{"compound": "Y2CoGa8", "space_group": "No. 123", "system": "+2.4% (110) biaxial strain", "lab value": "unstrained Y2CoGa8 (tetragonal Ho2CoGa8 type, P4/mmm): a = 4.249, c = 11.053 Å (powder XRD)", "method": "LDA", "lattice constant a [Å]": 4.147, "lattice constant c [Å]": 11.12, "mass density [g cm⁻³]": 6.904, "average nearest-neighbor distance [Å]": 2.677, "minimum distance from Co to its nearest neighbors [Å]": 2.435, "maximum first-shell bond length around cobalt [Å]": 2.435}
{"compound": "Ni3B", "space_group": "Pnma", "lab value": "a = 5.222, b = 6.617, c = 4.392 Å (293 K, diffraction, on the paper's own axes), density 8.19 g/cm³ (X-ray)", "method": "r²SCAN", "lattice constant a [Å]": 5.150, "lattice parameter b [Å]": 6.557, "lattice constant c [Å]": 4.341, "mass density [g cm⁻³]": 8.469, "average nearest-neighbor distance [Å]": 2.009}
{"compound": "Sn2GeSi", "space_group": "No. 25", "system": "+0.75% (100) biaxial strain", "method": "r²SCAN", "lattice constant a [Å]": 4.225, "lattice parameter b [Å]": 4.327, "lattice constant c [Å]": 6.161, "mass density [g cm⁻³]": 4.985, "average nearest-neighbor distance [Å]": 2.567, "minimum distance from Ge to its nearest neighbors [Å]": 2.493}
{"compound": "La4Mn3FeSi4", "space_group": "No. 25", "method": "PBEsol", "lattice constant a [Å]": 4.034, "lattice parameter b [Å]": 8.026, "lattice constant c [Å]": 7.296, "mass density [g cm⁻³]": 6.247, "average nearest-neighbor distance [Å]": 2.575, "minimum distance from La to its nearest neighbors [Å]": 3.005}
{"compound": "Nb2WMoO8", "space_group": "No. 12", "system": "+2.4% (100) biaxial strain", "method": "PBE", "lattice constant a [Å]": 9.645, "lattice parameter b [Å]": 5.783, "lattice constant c [Å]": 5.092, "mass density [g cm⁻³]": 6.942, "average nearest-neighbor distance [Å]": 2.018, "minimum distance from Mo to its nearest neighbors [Å]": 2.023}
{"compound": "GaAl6P7", "space_group": "No. 8", "system": "-1% (010) biaxial strain", "method": "r²SCAN", "lattice constant a [Å]": 16.70, "lattice parameter b [Å]": 3.897, "lattice constant c [Å]": 9.385, "mass density [g cm⁻³]": 2.629, "average nearest-neighbor distance [Å]": 2.354, "minimum distance from Ga to its nearest neighbors [Å]": 2.353}
{"compound": "Sc3NSe3", "space_group": "P-62m", "method": "PBEsol", "lattice constant a [Å]": 6.641, "lattice constant c [Å]": 3.554, "mass density [g cm⁻³]": 4.720, "average nearest-neighbor distance [Å]": 2.310, "minimum distance from N to its nearest neighbors [Å]": 1.917, "maximum first-shell bond length around nitrogen [Å]": 1.917}
{"compound": "ilmenite NaSbO3", "system": "-1% (0001) biaxial strain", "lab value": "unstrained NaSbO3 (E2_2 (ilmenite type), R-3): a = 5.33, c = 15.98 Å; unstrained NaSbO3 (brizziite, R-3): density 4.82 g/cm³ (specific gravity)", "method": "PBEsol", "lattice constant a [Å]": 5.282, "lattice constant c [Å]": 16.12, "mass density [g cm⁻³]": 4.931, "average nearest-neighbor distance [Å]": 2.054, "minimum distance from Sb to its nearest neighbors [Å]": 1.991, "maximum first-shell bond length around antimony [Å]": 2.021}
{"compound": "cinnabar-type CdTe", "lab value": "CdTe (zincblende, F-43m): density 5.87 g/cm³", "method": "PBE", "lattice constant a [Å]": 4.599, "lattice constant c [Å]": 10.46, "mass density [g cm⁻³]": 6.240, "average nearest-neighbor distance [Å]": 2.881, "minimum distance from Te to its nearest neighbors [Å]": 2.881, "maximum first-shell bond length around tellurium [Å]": 2.891}
{"compound": "YLiSi", "space_group": "No. 189", "lab value": "a = 7.023, c = 4.212 Å (Fe2P type)", "method": "PBEsol", "lattice constant a [Å]": 6.938, "lattice constant c [Å]": 4.206, "mass density [g cm⁻³]": 3.521, "average nearest-neighbor distance [Å]": 2.767, "minimum distance from Si to its nearest neighbors [Å]": 2.649, "maximum first-shell bond length around silicon [Å]": 2.971}
{"compound": "TaVN2", "space_group": "No. 38", "system": "+1.6% (001) biaxial strain", "method": "r²SCAN", "lattice constant a [Å]": 2.910, "lattice parameter b [Å]": 5.621, "lattice constant c [Å]": 9.791, "mass density [g cm⁻³]": 10.78, "average nearest-neighbor distance [Å]": 2.121, "minimum distance from N to its nearest neighbors [Å]": 2.099}
{"compound": "Ag3Cu3Sn2", "space_group": "No. 187", "system": "-2.4% uniaxial deformation along [1-100]", "method": "r²SCAN", "lattice constant a [Å]": 5.750, "lattice constant c [Å]": 4.534, "mass density [g cm⁻³]": 9.463, "average nearest-neighbor distance [Å]": 2.794, "minimum distance from Sn to its nearest neighbors [Å]": 2.831, "maximum first-shell bond length around tin [Å]": 2.946}